DFT results

formula  symmetry  case  method  remark  mean atomic volume [Å3/atom]  experiment
HfCr2In  P4/mmm  -  SCAN  not the ground state  17  -
C6H12  P21/c  -  HSE06+D3  -  8  volume 8.02 Å³/atom (110 K, diffraction)
K2CdSiSe4  I-42m  -  PBEsol  -  32  -
ThPb  P4/mmm  -  PBEsol  -  29  ThPb (I41/amd): volume 29.15 Å³/atom (diffraction)
Ta4N3  I4/mmm  -  PET-MAD-S 1.6 (machine-learned potential)  -  12  -
As7BiS12  Pm  -  PET-OMAD-S+D3(BJ) (machine-learned potential)  -  20  -
ordered BiInSe1.5Te1.5  R3m  -  r2SCAN+rVV10  -  30  -
ordered In0.5Ga1.5NAs  R3m  under 4 GPa  r²SCAN  doubtful: the cell's symmetry or starting geometry may have kept it from a lower structure  17  -
AgAlTe4Zn2  I-42m  -  r²SCAN  -  30  -
Fe6PtPd  Fm-3m  +1.5% uniaxial strain along [001]  PBEsol  -  12  -
CrFe3Nb2  P63/mmc  -1.2% uniaxial strain parallel to [0001]  PBEsol  -  13  -
antiperovskite Ca3OSn  -  -  WC  -  22  volume 22.59 Å³/atom (diffraction)
Ga4N3P  R3m  under 6 GPa  PBEsol  -  13  -
AlBr2I  C2/m  -  r2SCAN+D3(BJ)  -  30  -
Bi2NaO6Ta  R3  R3 ordering, 46% unlike pairs  MACE-MPA-0 (machine-learned potential)  -  15  -
Zr4CoGa  P4/mcc  -  r²SCAN  -  19  -